C6H5ClN2O2 (Pc): calculated and measured properties

### Volume
| source | value | notes |
|---|---|---|
| experiment | 11.31 Å³/atom | 293 K, diffraction |
| rVV10 | 10.62 Å³/atom | calculated |
| PET-MAD-S 1.6+D3(BJ) (machine-learned potential) | 10.74 Å³/atom | calculated |